formula & space group & system & functional & remark & result & experiment \\
\hline
In4Sb3P & P-43m & - & MACE-MPA-0 (machine-learned potential) & - & formation energy -0.1 eV per atom & - \\
Ti6CuGa2 & P-62m & (10-10) surface, 6.3 Å film & vdW-DF3-opt2 & - & density of states within about 0.2 eV of the Fermi level 1.574 states/eV per atom & - \\
MgV5Ru6 & - & (001) film, ~13 Å thick ({110} of the parent cubic lattice) & hybrid DFT (HSE06) & - & work function 5.0 eV & - \\
hexagonal ZrW2 & P63/mmc, no. 194 & - & r²SCAN+SOC & - & density of states within about 0.4 eV of the Fermi level 0.567 states/eV per atom & - \\
HfPd2Au6 & C2/m & (001) surface, 12.3 Å film & TM & - & work function 4.8 eV & - \\
tetragonal Fr2MnCl4 & I4/mmm, no. 139 & - & DFT (r2SCAN) & - & largest spin moment on one atom 4.534 μB & - \\
trigonal Li3SmBi2 & P-3m1, no. 164 & - & SevenNet-0 (machine-learned potential) & - & volume 24 Å³ per atom & volume 22.88 Å³/atom (200 K, diffraction) \\
SnPt2Se6 & P-31m & sheet, 2 layers & optB88-vdW & doubtful & hole mass (harmonic mean over directions) 1.141 m_e & - \\